| compound | symmetry | case | theory | remark | result | measured |
|---|---|---|---|---|---|---|
| CdGeI4 | Pm | sheet, 3 layers | PBE+D3 | - | ionization potential 5.82 eV | - |
| trigonal InAlSb2 | No. 156 | (11-20)-oriented surface, 11.2 Å slab | RPBE | - | ionization potential 4.68 eV | - |
| orthorhombic Si3C2Ge | No. 44 | (100)-oriented surface, 9.6 Å slab | DFT (PBEsol) | - | ionization potential 5.32 eV | - |
| tetragonal NiAg2Al3 | No. 123 | (110)-oriented surface, 6.3 Å slab | DFT (PBE) | - | average nearest-neighbor distance ⟨d_NN⟩ 2.638 Å; separation of the film's two opposite outermost atomic planes 4.312 Å; minimum atomic pair distance r_min 2.410 Å | - |
| orthorhombic B3P2N | No. 36 | - | HSE06@PBE | - | calculated VBM–CBM gap 2.59 eV | - |
| hexagonal PtPb | No. 194 | - | DFT (PBE) | doubtful: it includes the strain energy of another functional's geometry | E_f -0.09 eV atom⁻¹ | formation enthalpy = -69.39 kJ/mol (high-temperature direct synthesis calorimetry) |
| trigonal InGaAs2 | No. 156 | (11-20)-oriented surface, 6.3 Å slab | HSE03 | - | calculated E_g (direct) 1.684 eV | Ga0.5In0.5As (alloy, F-43m): band gap = 0.72 eV (polycrystal, 300 K, direct, n = 5e16 to 2.5e18 cm-3, photoconductivity) |
| Na2Ag3Cl5 | C2/m | (010) surface, 7.9 Å film | DFT (PBEsol) | - | ionization potential 5.31 eV | - |
| BaAl4 | I4/mmm | (100) surface, 6.8 Å film | r2SCAN meta-GGA | - | DOS near E_F (about ±0.2 eV) 0.602 states/eV per atom | - |
| rhombohedral Zr2CN | No. 166 | - | MACE-MPA-0 (machine-learned potential) | - | volume per atom 12.6 Å³ per atom | - |
| orthorhombic RbPbI3 | No. 62 | (010)-oriented surface, 9.5 Å slab | DFT (PBEsol) | - | surface energy γ 0.17 J/m² | - |
| rhombohedral Ga3PO7 | No. 160 | Cl at the O position (Cl_{O}) (1-fold site), sublattice concentration 1/21 | DFT (PBEsol) | - | mean separation between the doped site and its nearest neighbour (NN) 2.059 Å; relative change in volume per atom 5.301 % | - |
| monoclinic Al3Ga3AsP5 | No. 8 | - | WC | doubtful | effective mass of electrons 0.34 m_e | - |
| trigonal YAlInN3 | No. 156 | (11-20)-oriented surface, 6.5 Å slab | r²SCAN0 | - | electron affinity χ 3.09 eV | - |
| Si2P2O | Cmc21 | (010) surface, 9.5 Å film | PBE0@PBE | - | electron affinity χ 3.50 eV | - |
| InGa2AlAs4 | Cm | - | DFT-LDA | - | E_f -0.32 eV atom⁻¹ | - |
| monoclinic In3GaAl2P2As4 | No. 6 | - | DFT (PBEsol) | - | volume per atom 24.5 Å³ per atom | - |
| orthorhombic Ge3Si7 | No. 44 | - | PET-OMat-S (machine-learned potential) | - | arithmetic mean of the Voigt and Reuss shear moduli 56.58 GPa; E_VRH 136.4 GPa | - |
| 3R-MoSe2 | R3m | sheet, 1 layer | DFT-LDA | - | electron affinity χ 3.88 eV | - |
| NaTl-type LiZn | - | Pb at the Zn position (Pb_{Zn}), sublattice concentration 1/16 | DFT-LDA | - | DOS near E_F (about ±0.4 eV) 0.297 states/eV per atom | - |
| Heusler Co2NiGe | No. 225 | (110)-oriented surface, 4.0 Å slab | DFT (PBEsol) | - | spin polarization around the Fermi energy -59.03 %; highest spin magnetic moment among all atomic sites 1.253 Bohr magnetons | - |
| monoclinic In6Se5S | No. 8 | - | DFT-LDA | doubtful: it includes the strain energy of another functional's geometry | E_f -0.53 eV atom⁻¹ | - |
| monoclinic ZrTiSi2 | No. 11 | (010)-oriented surface, 3.7 Å slab | DFT (PBEsol) | - | surface energy γ 2.09 J/m² | - |
| K2MgMnF6 | C2/m | - | r2SCAN meta-GGA | - | magnetic moment per atom 0.50 μB/atom | - |
| rhombohedral CaTlScN2 | No. 160 | (11-20)-oriented surface, 6.8 Å slab | HSEsol | - | calculated VBM–CBM gap 2.07 eV | - |
| trigonal Co2NiSi6 | No. 164 | In at the Si position (In_{Si}) (next to 1 Co and 3 Ni), 16.7% In substitution | DFT (PBE) | - | DOS near E_F (about ±0.4 eV) 0.325 states/eV per atom | - |
| Mg2CdO3 | C2/m | (100) surface, 6.6 Å film | DFT (PBEsol) | - | ionization potential 4.76 eV | - |
| tetragonal Ag4WO4 | No. 139 | (001)-oriented surface, 4.8 Å slab | r2SCAN meta-GGA | - | calculated E_g (direct) 1.637 eV | - |
| ZnGeTe3 | Pm | - | PET-OMAD-S (machine-learned potential) | - | E_f -0.07 eV atom⁻¹ | - |
| AlN | Fm-3m | (110) surface, 22.9 Å film | DFT-LDA | - | calculated E_g (direct) 1.351 eV | AlN (F-43m): smallest direct gap = 5.93 eV (film, spectroscopic ellipsometry) |
| BiGaO3 | C2/m | - | MACE-MPA-0+D3(BJ) (machine-learned potential) | - | volume per atom 13.6 Å³ per atom | - |
| In3GaAs2Sb2 | R3m | neutral As-on-In antisite (next to 3 As and 1 Sb), 32-atom cell, from the pure elements | AM05 | doubtful: it includes the strain energy of another functional's geometry | ΔE_f 1.50 eV | - |